DFT results

Crystal	Space group	Case	Method	Remark	Result	expt.
WNi$_{4}$	I4/mmm	-	r2SCAN	-	formation enthalpy 0.09 eV atom⁻¹	-
La4Ti4SiGeO18	Cm	-	PBEsol	doubtful	electron band mass 2.16 mₑ	-
TiMo$_{3}$S$_{4}$Te$_{4}$	P3m1	uniaxial [11$\bar{2}$0] strain of +1%	r2SCAN	-	calculated E$_{g}$ 0.00 eV	-
Cs$_{2}$KCuF$_{6}$	Fm$\bar{3}$m	(111)-plane biaxial strain: -0.8%	r2SCAN+rVV10	-	volume 17.3 A^3/atom	-
Ag$_{2}$P$_{2}$O$_{7}$	C2/m	[001], [010] shear strain component = +3.38%	PBEsol	-	density of states within about 0.4 eV of the Fermi energy 0.305 states/eV per atom; strain energy 1.821 meV per atom; τ 1.332 GPa	-
Pd$_{7}$Zn	Fm$\bar{3}$m	-	PBEsol	without LO-TO splitting	highest Γ-point phonon frequency 248 cm⁻¹	-
La$_{2}$NBi	P4/nmm	-	WC	-	density of states within about 0.2 eV of the Fermi energy 0.141 states/eV per atom	-
NbNi5	Cmmm	-	r2SCAN+rVV10	-	density of states within about 0.2 eV of the Fermi energy 0.831 states/eV per atom	-
CaIrP	P$\bar{6}$m2	-	LDA	-	lowest zone-center optical phonon frequency (negative if imaginary) 150.2 cm⁻¹	-
hydrogen	I4/mmm	-	HSE06+BSE	-	E$_{B}$ of the lowest-lying direct exciton 3.658 eV; energy of the first bright exciton 7.431 eV; refractive index at 589 nm including excitonic effects 1.410	H2 (P63/mmc): refractive index = 1.13 (at 514 nm, 4.4 K)
LiScPd$_{2}$	P4/mmm	-	PET-OMAD-S (machine-learned potential)	doubtful: the cell and its end members may not have kept one structure	formation energy referenced to the Pm$\bar{3}$m phases of ScPd and LiPd -85.85 meV per atom	-
RuTiAl	I4mm	[110], [001] shear strain component = +2.25%	r2SCAN	-	density of states within about 0.2 eV of the Fermi energy 0.363 states/eV per atom; average v$_{F}$ 2.767 10⁵ m/s; near-E$_{F}$ spin polarization 35.61 %; largest atomic spin magnetic moment 0.625 μB; strain energy 2.462 meV per atom; τ 2.377 GPa	-
cesium tetrafluoroaluminate	P4/mmm	in the RbAlF$_{4}$ lattice	r2SCAN	without LO-TO splitting	highest Γ-point phonon frequency 717 cm⁻¹	-
Ti$_{3}$Se$_{4}$Te$_{2}$	P3m1	-	optPBE-vdW	-	calculated E$_{g}$ 0.00 eV	-
Li$_{2}$TiN$_{2}$	P$\bar{3}$m1	uniaxial [1$\bar{1}$00] strain of +2.4%	PBEsol	-	calculated E$_{g}$ 0.81 eV	-
Mo$_{3}$Rh	Pm$\bar{3}$n	in the Nb$_{3}$Rh lattice	PBEsol	-	density of states within about 0.2 eV of the Fermi energy 1.489 states/eV per atom	-